| Formula | Space group | Case | Functional | Remark | Result | experimental value |
|---|---|---|---|---|---|---|
| AlIn₅As₄Sb₂ | No. 156 | - | r2SCAN+SOC | - | volume 30 Å³ per atom | - |
| Sn₂CdO₂I₂ | No. 12 | - | DFT (LDA) | - | volume 23 Å³ per atom | - |
| fcc Au | - | (111) in-plane biaxial strain of +1.5%, no out-of-plane cell relaxation | AM05 | - | computed bandgap energy 0.0 eV | unstrained Au (Fm-3m): band gap = 0 eV (a metal, no gap) |
| ordered Hg₀.₂₅Zn₀.₇₅Se₀.₁₂₅S₀.₁₂₅Te₀.₇₅ | No. 8 | - | DFT-r2SCAN | - | CBM effective mass 0.08 m_0 | - |
| CsIBr | No. 12 | C2/m-ordered, unlike-pair fraction 100% | DFT-r2SCAN | doubtful | orientationally averaged effective hole mass (harmonic average) 2.143 m_0 | - |
| FeV₃ | No. 223 | - | DFT-r2SCAN | - | E_form -0.1 eV/atom | - |
| IrRuMoNb | No. 216 | - | PET-OMat-S (machine-learned potential) | without LO-TO splitting | highest optical phonon frequency at Γ 171 1/cm | - |
| Al₃Y₂LaO₉ | No. 8 | - | GW (G₀W₀@HSE06) | - | computed smallest direct gap 4.422 eV | - |
| NiPt₃Fe₃Mn | No. 25 | - | SevenNet-0 (machine-learned potential) | - | frequency of the lowest Γ-point optical mode (negative values denote imaginary frequencies) 35.90 1/cm | - |
| Al₈Ru₂Ni₃Rh₃ | No. 123 | under biaxial strain of +0.5% in the (001) plane | DFT-r2SCAN | - | density of states within about 0.4 eV of the Fermi energy 0.329 states/eV per atom; strain energy per atom 0.727 meV/atom; average in-plane normal stress (+ tensile, − compressive) 1.704 GPa | - |
| Sc3GeN | Pm-3m | at 3 GPa | DFT-HSE06 | - | volume 16 Å³ per atom | - |
| GaY₃O₆ | No. 36 | under biaxial strain of -1% in the (001) plane | DFT-PBEsol | - | volume 13 Å³ per atom | - |